- monoclinic NiCo2FeB2 in No. 8, under biaxial strain of +2% in the (001) plane: DFT (PBEsol) near-Fermi-level density of states (DOS, window half-width ≈ 0.2 eV) 1.042 states/eV per atom, spin polarization P close to the Fermi level -47.65 %, maximum atom-resolved spin moment 2.033 Bohr magnetons
- orthorhombic Ag4NbZrSc2 in No. 25: DFT (PBEsol) mean atomic volume 18 Å³/atom
- cubic tungstia: DFT (PBE) frequency of the lowest Γ-point optical mode (negative values denote imaginary frequencies) -283.6 cm^-1
- AlInCdO4, two-dimensional crystal: DFT (PBE) (remark: doubtful: the gap is so narrow that the bands may be inverted) electron effective mass 0.20 m₀
- half-Heusler HfPdSn in F-43m: DFT (r2SCAN) νH 0.296, vL (polycrystal) 4.580 km s⁻¹, vt (polycrystal) 2.467 km s⁻¹, elastic Debye temperature θD 296.8 K
- cubic cobalt monoaluminide in No. 198: DFT (PBEsol) near-Fermi-level density of states (DOS, window half-width ≈ 0.2 eV) 0.820 states/eV per atom, maximum atom-resolved spin moment 0.000 Bohr magnetons
- monoclinic Ni2Co2GeSi3 in No. 6: DFT (PBE) lattice constant a 5.262 Å, lattice constant b 3.209 Å, unit-cell edge length c 5.884 Å, mass density 6.553 g cm⁻³, avg. NN distance rNN 2.297 Å, cell angle beta (conventional cell) 90.34 °
- orthorhombic NiPtCo in No. 44, under biaxial strain of +1% in the (001) plane: DFT (PBE) mean atomic volume 13 Å³/atom
- rhombohedral PdCo in No. 166, +2% [0001] uniaxial strain: MEAM (force field) strain energy per atom 5.222 meV per atom, uniaxial stress (+ tensile, − compressive) 6.406 GPa
- monoclinic Sc4Se3Te3 in No. 5, strained +1.2% in shear between [010] and [001]: PET-OMAD-S (machine-learned potential) strain energy per atom 0.211 meV per atom, τ_shear 0.261 GPa
- MgNiMn3O8 in R-3m: PBE+U maximum atom-resolved spin moment 3.200 Bohr magnetons
- Li2PbTiO4 in I-4m2, at 4 GPa: DFT (PBE) mean atomic volume 12 Å³/atom
- trigonal WSiC2 in No. 156: DFT (PBEsol) elastic Debye temperature θD 532.1 K
- cubic double perovskite barium yttrium niobate, -3% [111] uniaxial strain: DFT (PBEsol) lattice constant a 8.379 Å, mass density 6.245 g cm⁻³, avg. NN distance rNN 2.185 Å, smallest first-neighbour distance of oxygen 1.982 Å, longest O–X distance (X = first-shell neighbor) 2.207 Å, average lateral strain 0.930 %; vs experimental value: unstrained Ba2YNbO6 (Fm-3m): a = 8.441 Å (X-ray powder diffraction); unstrained Ba2YNbO6 (Fm-3m): density 6.11 g/cm³
- rhombohedral FeNi in No. 166, under biaxial strain of +0.5% in the (0001) plane: DFT (PBEsol) magnetization M 1.5 μB per atom; vs experimental value: unstrained Fe0.5Ni0.5 (alloy, Fm-3m): saturation moment per atom 1.69 μB (experimental value quoted from Swartzendruber et al.)
- Ge4SSeTe2, two-dimensional crystal, both in-plane lattice constants changed by +3%: DFT (LDA) electron effective mass 0.24 m₀
- monoclinic Al3Ga3In2N8 in No. 6, under biaxial strain of +0.5% in the (100) plane: DFT (LDA) harmonic mean of the directional hole effective masses 0.548 m₀
- Al4TeSe2S, sheet: HSE06@PBE calculated Eg 2.3 eV
- trigonal Zr2S3Se in No. 156: rev-vdW-DF2 electron effective mass 0.74 m₀
- antiperovskite ZnFe3C, (001) in-plane biaxial strain of +1.6%, no out-of-plane cell relaxation: DFT (PBE) near-Fermi-level density of states (DOS, window half-width ≈ 0.2 eV) 0.812 states/eV per atom, spin polarization P close to the Fermi level -63.74 %, maximum atom-resolved spin moment 1.531 Bohr magnetons, strain energy per atom 8.317 meV per atom, avg. in-plane stress (+ = tension) 7.617 GPa
- CrPS4, sheet, -0.5% biaxial strain in its plane: DFT (PBE) magnetization M 0.5 μB per atom
- RuIrCu6Al8 in Cmmm: DFT (r2SCAN) near-Fermi-level density of states (DOS, window half-width ≈ 0.4 eV) 0.271 states/eV per atom
- monoclinic SnGe3S2Se2 in No. 6, under biaxial strain of +2.4% in the (001) plane: optB88-vdW mean atomic volume 26 Å³/atom
- hexagonal zirconium(IV) carbide in No. 186: DFT (PBEsol) mean atomic volume 16 Å³/atom; vs experimental value: ZrC (Fm-3m): volume 12.98 Å³/atom (298 K, diffraction)